First-principles data

AlB2-type tantalum diboride (P6/mmm)
functional: PBEsol
elastic modulus C33: 482.2 GPa
elastic modulus C44: 227.7 GPa
Poisson's ratio (Voigt–Reuss–Hill average): 0.227
v_L (polycrystal): 6.973 km s⁻¹
polycrystalline shear wave velocity: 4.143 km s⁻¹
Debye temperature from elastic wave velocities: 656.0 K
lab value: Debye temperature 545 K

fluorite-type CoSi2 (Fm-3m), at 5 GPa
functional: r2SCAN
lowest zone-center optical phonon frequency (negative if imaginary): 356.6 1/cm
electron-phonon coupling constant λ: 0.371
electronic mean free path ℓ at room temperature: 11.87 nm

tetragonal AlTa (P4/mmm)
functional: PBEsol
lattice parameter along the a axis: 2.805 Å
c-axis lattice parameter: 4.160 Å
density: 10.55 g/cc
mean NN distance: 2.805 Å

rhombohedral Zr3CN (R3m)
functional: PET-OMat-S (machine-learned potential)
remark: doubtful: the cell is unstable against strain in DFT
bulk modulus: 162 GPa

HfZrTi2N4 (P4mm)
functional: r2SCAN
formation enthalpy: -1.89 eV per atom

wurtzite AlN (P63mc), at 4.5 GPa
functional: MACE-MPA-0+D3(BJ) (machine-learned potential)
atomic volume: 10.2 Å³/atom
lab value: AlN (P63mc) at ambient pressure: volume 10.43 Å³/atom (diffraction)

rock-salt TaC (Fm-3m), +1.6% biaxial strain in the (001) plane, other dimensions held
functional: r2SCAN
electronic density of states near the Fermi level (within about 0.2 eV): 0.315 states/eV per atom
Fermi velocity averaged over the Fermi surface: 9.725 10⁵ m/s
orientationally averaged unscreened plasma frequency: 8.250 eV
ħω_p,ab: 8.225 eV
c-axis unscreened plasma energy: 8.300 eV
directionally averaged resistivity–mean free path product: 7.144 10⁻¹⁶ Ω m²
lab value: unstrained TaC (Fm-3m): plasma energy 7.9 eV (fit to optical phase data)

TlSe-type thallium indium diselenide
functional: PBEsol
Debye temperature from elastic wave velocities: 157.7 K

half-Heusler NiTiSi
functional: PBEsol
remark: without LO-TO splitting
highest optical phonon frequency at Γ: 344 1/cm

trigonal NbTiC (P3m1)
functional: PBE
formation enthalpy: -0.59 eV per atom

hexagonal gallium nitride, at a pressure of 9 GPa
functional: PBEsol on HSE06 bands+SOC
300 K electron mobility averaged over x, y and z: 1365 cm²/(V s)
ab-plane electron mobility μ_e at room temperature: 1456 cm²/(V s)
μ_e along c at room temperature: 1183 cm²/(V s)
isotropically averaged hole mobility (T = 300 K): 62.09 cm²/(V s)
300 K ab-plane hole mobility μ_h: 69.29 cm²/(V s)
hole mobility along the c axis at room temperature: 47.69 cm²/(V s)
lab value: GaN (P63mc) at ambient pressure: electron mobility 1265 cm²/(V s) (295 K, Hall mobility); GaN (hexagonal, P63mc) at ambient pressure: hole mobility 10 cm²/(V s) (300 K); GaN (wurtzite, P63mc) at ambient pressure: electron mobility 1000 cm²/(V s), hole mobility 30 cm²/(V s), hole mobility 30 cm²/(V s) (300 K)

Ir3Rh (Pm-3m)
functional: PBE
atomic volume: 14.3 Å³/atom